DFT results

According to RPA@r²SCAN, Cu1 Pd2 Ta1 in P4/mmm, tetragonal has a formation energy of -0.29 eV per atom.
At the SevenNet-l3i5 (machine-learned potential) level, Co8 Nb1 Ru4 Ti1 W2 in I4mm, tetragonal shows a formation energy of -0.12 eV per atom.
According to PBEsol+U+SOC, ScRu2BP in Cmcm has a calculated band gap of 0.00 eV.
At the DD-RSH-CAM level, Al1 As1 H1 Na1 in P63mc, hexagonal shows a calculated band gap of 3.03 eV.
According to r2SCAN, Hg2 Mg2 Sr1 in I4/mmm, tetragonal has a volume of 26.3 Å³ per atom.
According to TM, Al6 S1 Se3 Te2 in P3m1, trigonal has a mean electron effective mass of 0.48 electron masses.
At the HSE06 level, Br3 Cs1 Pb1 in P4/mbm, tetragonal (under biaxial strain of -1.2% in the (001) plane) shows a calculated band gap of 2.45 eV.
At the SCAN+rVV10 level, Pd1 Se4 Sn1 in C2/m, monoclinic (starting from the P-1 structure) shows a formation energy of -0.35 eV per atom.
According to PET-OMat-S (machine-learned potential), In3GaBP5 in R3m has a lowest optical phonon at the zone centre (negative if imaginary) of 41.21 cm⁻¹.
At the MACE-MPA-0 (machine-learned potential) level, Cu3 Ni2 in Immm, orthorhombic (under biaxial strain of -1% in the (100) plane) shows an energy relative to the unstrained cell of 2.096 meV/atom and a mean in-plane stress, positive in tension of -2.955 GPa.
According to r²SCAN+SOC, ZrIr6Al in P4/mmm (+1% uniaxial strain along [001]) has a calculated band gap of 0.00 eV.
At the SCAN level, Mo1 Re2 Te6 in C2/m, monoclinic (cell parameters taken from Ta2MoTe6) shows a density of states within about 0.2 eV of the Fermi level of 0.801 states/eV per atom.
At the optPBE-vdW level, Y2Mo2O7 in Fd-3m shows a calculated band gap of 0.00 eV.
At the PET-OMat-S (machine-learned potential) level, Cd1 Hg3 S4 in P-43m, cubic shows a volume of 26.8 Å³ per atom.
At the HSE06 level, HfTi2Zn2Al2 in Cm (Cm order with 50% unlike pairs) shows a calculated band gap of 0.00 eV.
According to PBEsol, Ag1 Al5 Co1 in R3m, rhombohedral (cell parameters taken from CoCuAl5) has a net magnetic moment of 0.06 μB per atom.
At the HSE06 level, triclinic CaGe2O5 shows a mean electron effective mass of 0.35 electron masses.
According to HSE06+D3, At2 F1 La1 in R3m, rhombohedral has a bulk modulus of 18 GPa.
According to GFN1-xTB (tight binding), BiTe in P63/mmc has a volume of 38.7 Å³ per atom. Measurements on BiTe (P-3m1) find a volume of 33.94 Å³/atom (diffraction).
At the PBEsol level, O2 Ru1 in P42/mnm, tetragonal shows a formation energy of -1.16 eV per atom. Experimentally, O2 Ru1 (P42/mnm) has a formation enthalpy of -305 kJ/mol, or -1.054 eV/atom.
At the r²SCAN-L level, Al1 Ca5 Pb4 in P4/mmm, tetragonal shows a density of states within about 0.2 eV of the Fermi level of 0.391 states/eV per atom.
According to HLE17, Hg1 Pb1 S1 Se1 in P2/m, monoclinic (under 1.5 GPa pressure) has a calculated smallest direct gap of 0.542 eV.
According to HSE06, Al3 As3 B1 Sb1 in Amm2, orthorhombic (-3% strain along the [001] axis, no transverse cell relaxation) has a mean distance to the nearest neighbour of 2.279 Å, a shortest distance from Sb to its first shell of neighbours of 2.339 Å and a longest distance from Sb to its first shell of neighbours of 2.617 Å.
According to HISS, Co2 Nb1 in P63/mmc, hexagonal has a net magnetic moment of 1.54 μB per atom.